Calculated properties

| Crystal | Symmetry | Case | Method | Remark | Result | experiment |
|---|---|---|---|---|---|---|
| Gd3Bi5O12 | I-43m | - | HSE06 hybrid DFT | - | calculated least direct gap 3.86 eV | - |
| (11-21) La3NiInS7 surface | P63 | - | r2SCAN meta-GGA | may be polar | surface energy 0.67 J/m2 | - |
| Ga5Al4SbAs6P2 | Imm2 | H interstitial defect | a hydrogen-like model (on r2SCAN's band mass) | a hydrogen-like estimate | defect's acceptor level, above the valence-band top 0.02 eV; defect's deepest level, from the nearer band edge 0.02 eV | - |
| Ta2Te3 | C2/m | - | r2SCAN+D4 | - | volume 26.8 Å³/atom | volume = 25.83 Å³/atom (diffraction) |